Calculated properties

| Crystal | Space group | Case | Theory | Result | experiment |
|---|---|---|---|---|---|
| CdZn4S3Se2 | No. 119 | - | Stillinger-Weber (force field) | volume 21.9 Å³ per atom | - |
| hcp nickel | - | +3% strain applied along the [0001] axis | MEAM (force field) | energy relative to the unstrained cell 9.679 meV/atom; uniaxial stress, positive in tension 9.295 GPa | - |
| Ti6Cd2P | P-62m | - | rSCAN | computed band gap 0.00 eV | - |
| intermetallic VCrIr6 | No. 123 | - | SevenNet-l3i5 (machine-learned potential) | volume 14.1 Å³ per atom | - |
| Pt3AgCd2 | P4/mmm | - | GAM | density of states within about 0.2 eV of the Fermi level 0.341 states/eV per atom | - |
| Na3Ba3As2Bi | No. 189 | - | DFT-LDA | mean electron effective mass 0.09 electron masses | - |
| B2 TiRu | Pm-3m | +2.25% shear strain between [110] and [001] | r2SCAN meta-GGA | mean distance to the nearest neighbour 2.630 Å; shortest distance from Ru to its first shell of neighbours 2.630 Å; longest distance from Ru to its first shell of neighbours 2.687 Å | - |
| MgV2P2O10 | No. 12 | -1% strain applied along the [010] axis | HSE06 hybrid DFT | volume 11.6 Å³ per atom | - |
| C10H8N2S | No. 2 | - | DFT-LDA | volume 9.1 Å³ per atom | volume 10.49 Å³/atom (120 K, diffraction) |
| Cd4HgTe2Se3 | No. 8 | - | HSE06 hybrid DFT | computed smallest direct gap 0.601 eV | - |
| barium tantalum lead oxide (Ba2TaPbO6) | No. 123 | - | DFT (PBEsol) | density of states within about 0.2 eV of the Fermi level 0.078 states/eV per atom; shear modulus (Hill average) 66.73 GPa; Young's modulus (Hill average) 170.7 GPa; elastic constant C11 284.2 GPa; elastic constant C12 74.19 GPa; elastic constant C13 58.51 GPa | - |
| intermetallic NiIr3Ga4 | No. 229 | - | DFT-LDA | computed band gap 0.00 eV | - |